We ran hybrid DFT (HSE06) on Zr substituting for W (next to 2 Mo, 1 Nb and 5 W) in NbW4Mo in C2/m (1 in 24) (remark: doubtful) and found that its average DOS within approximately ±0.4 eV of the Fermi level is 0.366 states/eV per atom.

When O substituting for C (site 1 of 2) in Nb4AlC3 in P63/mmc (16.7% O) is calculated with r2SCAN+SOC, the average DOS within approximately ±0.4 eV of the Fermi level is 0.377 states/eV per atom.

When tin substituting for aluminum (next to 6 Al, 2 Cu and 4 Mo) in orthorhombic Al$_{10}$CuNiMo$_{4}$ in #47 (substituted fraction x = 1/20) is calculated with DFT-PBEsol, the average DOS within approximately ±0.4 eV of the Fermi level is 0.426 states/eV per atom.

When a neutral Ni vacancy (site 2 of 2) in MnNi6Zn in P4/mmm (32-atom cell) is calculated with r2SCAN+rVV10, the average DOS within approximately ±0.4 eV of the Fermi level is 0.744 states/eV per atom, the spin polarization ratio near the Fermi energy is -45.16 %, the total spin magnetic moment of the cell is 26.51 Bohr magnetons and the highest spin moment of any atom is 3.643 Bohr magnetons.

We ran DFT (r2SCAN) on a neutral carbon interstitial in trigonal HfMnAs$_{2}$ in #164 (supercell of 32 atoms) and found that its average DOS within approximately ±0.4 eV of the Fermi level is 0.343 states/eV per atom, its spin polarization ratio near the Fermi energy is 3.53 % and its highest spin moment of any atom is 4.180 Bohr magnetons.

When vanadium substituting for rhodium in L12 Rh$_{3}$Ta (substituted fraction x = 1/24) is calculated with DFT (r2SCAN), the average DOS within approximately ±0.4 eV of the Fermi level is 0.554 states/eV per atom, the spin polarization ratio near the Fermi energy is 4.76 %, the total spin magnetic moment of the cell is 1.133 Bohr magnetons and the highest spin moment of any atom is 1.115 Bohr magnetons.

We ran WC on a neutral niobium monovacancy (next to 3 Mo, 6 Nb, 1 Ta and 4 W) in rhombohedral MoW$_{3}$Nb$_{3}$Ta in #160 (supercell of 32 atoms) and found that its average DOS within approximately ±0.4 eV of the Fermi level is 0.773 states/eV per atom.

When indium substituting for gallium in orthorhombic GaRu$_{2}$Y$_{5}$ in #69 (substituted fraction x = 1/4) is calculated with DFT (r2SCAN), the average DOS within approximately ±0.4 eV of the Fermi level is 0.717 states/eV per atom.

We ran revTPSS on hafnium substituting for scandium in cubic Laves phase Ni$_{2}$Sc (substituted fraction x = 1/8) (remark: doubtful: the average over energy may be far from the value at the Fermi level itself, and can even change the other way) and found that its average DOS within approximately ±0.4 eV of the Fermi level is 0.785 states/eV per atom.

We ran vdW-DF-cx on hexagonal Co$_{4}$Rh in #187 and found that its average DOS within approximately ±0.4 eV of the Fermi level is 1.163 states/eV per atom, its spin polarization ratio near the Fermi energy is -27.63 % and its highest spin moment of any atom is 1.799 Bohr magnetons.

When lithium substituting for gold (site 1 of 3) in orthorhombic Sn$_{3}$Au$_{4}$Ba$_{2}$Sb in #21 (substituted fraction x = 1/12) is calculated with DFT (r2SCAN), the average DOS within approximately ±0.4 eV of the Fermi level is 0.426 states/eV per atom.

When substitutional niobium (11-fold site) in hexagonal titanium in #191 (substituted fraction x = 1/48) is calculated with hybrid DFT (HSE06), the average DOS within approximately ±0.4 eV of the Fermi level is 0.675 states/eV per atom.

We ran DFT (r2SCAN) on monoclinic Ni$_{4}$W in #12 and found that its average DOS within approximately ±0.4 eV of the Fermi level is 1.119 states/eV per atom, its spin polarization ratio near the Fermi energy is -53.09 %, its Voigt–Reuss–Hill shear modulus is 58.21 GPa, its polycrystalline Young's modulus (Hill) is 160.5 GPa, its highest spin moment of any atom is 0.812 Bohr magnetons and its polycrystalline Poisson's ratio ν (Hill average) is 0.378. In experiments on Ni4W (alloy, Fm-3m), the Young's modulus is 253 GPa (film, nanoindentation).

When trigonal Zn$_{3}$CuCdMgO$_{6}$ in #143 is calculated with DFT-PBEsol, the average DOS within approximately ±0.4 eV of the Fermi level is 0.390 states/eV per atom, the spin polarization ratio near the Fermi energy is -67.94 %, the highest spin moment of any atom is 0.575 Bohr magnetons and the ΔE$_{mix}$ vs. P31m MgCd$_{2}$Zn$_{3}$O$_{6}$ and P31m MgCu$_{2}$Zn$_{3}$O$_{6}$ is 17.09 meV atom⁻¹.

When gold substituting for palladium (site 2 of 4) in tetragonal NiPd$_{9}$V$_{2}$ in #123 (substituted fraction x = 1/36) is calculated with r2SCAN+rVV10, the average DOS within approximately ±0.4 eV of the Fermi level is 0.941 states/eV per atom, the spin polarization ratio near the Fermi energy is 21.67 %, the total spin magnetic moment of the cell is 17.03 Bohr magnetons and the highest spin moment of any atom is 1.587 Bohr magnetons.

When a neutral native magnesium interstitial in tetragonal SnInMg$_{14}$ in #123 (supercell of 32 atoms) is calculated with DFT-PBEsol, the average DOS within approximately ±0.4 eV of the Fermi level is 0.405 states/eV per atom.

When a neutral vanadium-on-titanium antisite defect (6-fold site) in hexagonal VTi$_{3}$C$_{2}$ in #194 (supercell of 48 atoms) is calculated with r2SCAN+rVV10 (remark: doubtful: the cells may differ in a second way, such as a distortion that only some of them made, so their differences needn't come from the stated change), the average DOS within approximately ±0.4 eV of the Fermi level is 0.647 states/eV per atom.

We ran DFT-PBEsol on silicon substituting for germanium (site 3 of 5) in tetragonal ZnTi$_{4}$Ge$_{7}$ in #119 (doped with 3.57% silicon) and found that its average DOS within approximately ±0.4 eV of the Fermi level is 0.395 states/eV per atom.

When a neutral iridium monovacancy (site 2 of 3) in tetragonal Ir$_{4}$La$_{2}$SbAs$_{3}$ in #115 (supercell of 30 atoms) is calculated with hybrid DFT (HSE06), the average DOS within approximately ±0.4 eV of the Fermi level is 0.381 states/eV per atom.

When Sc4Ag2ZnAl in R-3m is calculated with r2SCAN+SOC, the average DOS within approximately ±0.4 eV of the Fermi level is 0.791 states/eV per atom.

We ran DFT-PBEsol on a neutral Ge vacancy (site 1 of 3) in Ti3Nb3Ge4 in Amm2 (40-atom cell) and found that its average DOS within approximately ±0.4 eV of the Fermi level is 0.537 states/eV per atom.

We ran DFT-PBEsol on manganese substituting for vanadium in A15-type V$_{3}$Ge (substituted fraction x = 1/24) and found that its average DOS within approximately ±0.4 eV of the Fermi level is 1.202 states/eV per atom.

When a neutral copper-on-indium antisite defect in rhombohedral copper indium telluride in #160 (supercell of 28 atoms) is calculated with hybrid DFT (HSE06), the average DOS within approximately ±0.4 eV of the Fermi level is 0.217 states/eV per atom.

We ran hybrid DFT (HSE06) on arsenic substituting for nitrogen (6-fold site) in hexagonal Hf$_{3}$SrN$_{4}$ in #194 (substituted fraction x = 1/24) and found that its average DOS within approximately ±0.4 eV of the Fermi level is 0.190 states/eV per atom.

When a neutral Ga vacancy (site 1 of 3) in Sr2PtZn3Ga4 in P-4m2 (30-atom cell) is calculated with hybrid DFT (HSE06), the average DOS within approximately ±0.4 eV of the Fermi level is 0.368 states/eV per atom.

We ran DFT (r2SCAN) on triclinic Ga$_{2}$LaSr in #2 and found that its average DOS within approximately ±0.4 eV of the Fermi level is 0.710 states/eV per atom.

When phosphorus substituting for sulfur (site 3 of 4) in trigonal NbHf$_{3}$S$_{8}$ in #164 (substituted fraction x = 1/24) is calculated with rVV10, the average DOS within approximately ±0.4 eV of the Fermi level is 0.338 states/eV per atom.

We ran BEEF-vdW on monoclinic Au$_{2}$Pt$_{7}$Sr$_{3}$ in #12 and found that its average DOS within approximately ±0.4 eV of the Fermi level is 0.513 states/eV per atom.

We ran DFT-PBEsol on a neutral vanadium monovacancy in rhombohedral Ir$_{3}$VY$_{2}$ in #166 (supercell of 24 atoms) and found that its average DOS within approximately ±0.4 eV of the Fermi level is 0.591 states/eV per atom.

When TaRh6Pt5 in Cmmm is calculated with DFT (r2SCAN), the average DOS within approximately ±0.4 eV of the Fermi level is 1.101 states/eV per atom.

We ran optB86b-vdW on tetragonal Pt$_{7}$ScCa$_{2}$P$_{3}$ in #119 and found that its average DOS within approximately ±0.4 eV of the Fermi level is 0.326 states/eV per atom.

When a neutral yttrium monovacancy in hexagonal SnRh$_{2}$Y in #194 (supercell of 32 atoms) is calculated with DFT (r2SCAN), the average DOS within approximately ±0.4 eV of the Fermi level is 0.688 states/eV per atom.